Computed values

According to LDA, tetragonal SrScGaO4 (I4mm, tetragonal) has a calculated direct band gap of 3.392 eV.
At the HSE06@PBE level, cubic Mg3ZnO4 (Pm-3m, cubic) shows a calculated direct band gap of 5.170 eV.
According to BLYP, tetragonal Al5GaN6 (P4/mmm, tetragonal) (cell parameters taken from Al5InN6) has a calculated direct band gap of 2.468 eV.
At the PBEsol level, rhombohedral Ge2ZrSnO6 (R3m, rhombohedral) (+1% equibiaxial strain in (10-10)) shows a calculated direct band gap of 2.702 eV.
According to HSE06@PBE, a two-dimensional crystal of ZrPtS2Se2 (+0.8% in-plane biaxial strain) has a calculated direct band gap of 1.839 eV.
At the PBE0@PBE level, triclinic Zr7P4O8 (P-1, triclinic) shows a calculated direct band gap of 2.325 eV.
In experiments on unstrained LiCl (rock-salt, Fm-3m), the band gap is 9.5 eV (approximate). According to HSE06@PBE, hexagonal LiCl (P63mc, hexagonal) (-1.6% equibiaxial strain in (0001)) has a calculated direct band gap of 7.415 eV.
Experiment gives Si (Fd-3m) a smallest direct gap of 3.4 eV (298 K, at Γ). At the HSE06 level, hexagonal diamond Si (P63/mmc) shows a calculated direct band gap of 1.723 eV.
At the HSE06@PBE level, trigonal Sn4S7Se (P3m1, trigonal) (-1.2% equibiaxial strain in (0001)) shows a calculated direct band gap of 1.959 eV.
At the GW (G0W0@PBEsol) level, monoclinic NbS2Cl2 (C2/m, monoclinic) (-3.6% [001] uniaxial strain, lateral dimensions fixed) shows a calculated direct band gap of 2.354 eV.
At the PBEsol level, HgMg2SeTe2 (P3m1) shows a calculated direct band gap of 0.380 eV.
At the PBEsol level, elpasolite Cs2LiLaCl6 (1.5 GPa) shows a calculated direct band gap of 4.907 eV.
According to PBEsol, rhombohedral ScYO3 (R3c, rhombohedral) (-2.25% [0001] uniaxial strain) has a calculated direct band gap of 4.344 eV.
According to HSE06, trigonal Cu2AlGaO4 (P-3m1, trigonal) has a calculated direct band gap of 3.706 eV.
When V2O5 (Pmmn) is measured, the smallest direct gap is 2.3 eV (powder, diffuse reflectance). At the HSE06 level, δ-V2O5 shows a calculated direct band gap of 2.691 eV.
At the HSE06@PBE level, Cd3F2Br2Cl2 (Fmmm) (+2% uniaxial strain along [010]) shows a calculated direct band gap of 3.473 eV.
According to PBEsol, tetragonal ScPb2BiO6 (P4/mmm, tetragonal) (remark: doubtful: the gap is so narrow that the bands may be crossed or inverted) has a calculated direct band gap of 0.085 eV.
According to PBEsol, rhombohedral CdInAlO4 (R3m, rhombohedral) (+0.75% equibiaxial strain in (0001)) has a calculated direct band gap of 1.108 eV.
At the HSE06@PBE level, tetragonal CsRbSnBr2Cl4 (I-4m2, tetragonal) ([100], [001] shear strain component = +4.5%) shows a calculated direct band gap of 3.170 eV.
According to GW (G0W0@PBEsol), cubic Na3YF6 (Fm-3m, cubic) has a calculated direct band gap of 9.066 eV.
Experiment gives unstrained SiO2 (P42/mnm) an optical gap of 8.75 eV (single crystal, 290 K, optical absorption threshold). At the GW (G0W0@PBE) level, β-cristobalite SiO2 (I-42d, tetragonal) (under biaxial strain of +1.5% in the (001) plane, other dimensions fixed) shows a calculated direct band gap of 8.746 eV.
In experiments on RuSi (P213), the band gap is 0.31 eV (activated resistivity). According to GW (G0W0@PBE), B20 RuSi (remark: doubtful: the step to a band edge, which was taken from another method's bands, may not hold here) has a calculated direct band gap of 0.421 eV.
At the LDA level, sinoite (Si2N2O) ([001], [100] shear strain component = +3%) shows a calculated direct band gap of 4.751 eV.
According to PBEsol+D3(BJ), tetragonal HgCl (I4/mmm, tetragonal) (cell parameters taken from HgBr) (remark: doubtful: it relaxed to a cell whose proportions differ from the given one's by over 8%) has a calculated direct band gap of 2.554 eV.